DFT results

Task: estimate the DFT-PBEsol result for Ag4Cu3In3 (Amm2).
Answer: formation energy 0.10 eV per atom

Task: estimate the DFT-PBEsol result for Ba3ZrNb2O9 (P-3m1).
Answer: density of states within about 0.4 eV of the Fermi level 0.234 states/eV per atom

Q: What does DFT (LDA) give for 2H-MoTe2 (P63/mmc) (-0.75% biaxial strain parallel to (0001))?
A: The calculated smallest direct gap is 1.068 eV.
In the lab, unstrained MoTe2 (P63/mmc) shows a smallest direct gap of 1.06 eV (spectroscopic ellipsometry).

Q: What does PET-OMat-S+D3(BJ) (machine-learned potential) give for CdCl2-type NiCl2 (-3% biaxial strain parallel to (0001)) (remark: without LO-TO splitting)?
A: The highest zone-center phonon is 280 cm⁻¹.

Q: What does GLLB-SC give for beta-tridymite SiO2 (P63/mmc) (-1.6% biaxial strain parallel to (10-10))?
A: The calculated smallest direct gap is 10.19 eV.
Experiment gives unstrained SiO2 (P42/mnm) an optical gap of 8.75 eV (single crystal, 290 K, optical absorption threshold).

Q: What does revPBE give for rhombohedral BaTiO3 (R3m) (+1% biaxial strain parallel to (0001))?
A: The energy relative to the unstrained cell is 1.832 meV/atom and the mean in-plane stress, positive in tension is 2.280 GPa.

Q: What does MACE-MPA-0 (machine-learned potential) give for Nowotny–Juza LiZnN?
A: The volume is 9.8 Å³ per atom.
In experiments on LiZnN (F-43m), the volume is 9.67 Å³/atom (diffraction).

Q: What does DFT-PBEsol give for PdNi3In2 (P-6m2)?
A: The formation energy is -0.09 eV per atom.

Q: What does DFT-PBE give for In3ScO6 (R3) (-1% biaxial strain in the (0001) plane)?
A: The energy relative to the unstrained cell is 2.619 meV/atom and the mean in-plane stress, positive in tension is -3.047 GPa.

Task: estimate the PBE+D4 result for cubic KCdF3 (Pm-3m) (remark: without LO-TO splitting).
Answer: highest zone-center phonon 420 cm⁻¹

Task: estimate the DFT (LDA) result for Ir3Al (P-3m1) (remark: doubtful: it includes the strain energy of another functional's geometry).
Answer: formation energy -0.30 eV per atom

Q: What does PET-OMat-S+D3(BJ) (machine-learned potential) give for 6H-ZnS (P63mc) (initially P63mc, polymorph 1)?
A: The formation energy is -0.87 eV per atom.
In experiments on ZnS (zincblende, F-43m), the formation enthalpy is -206 kJ/mol (298.15 K).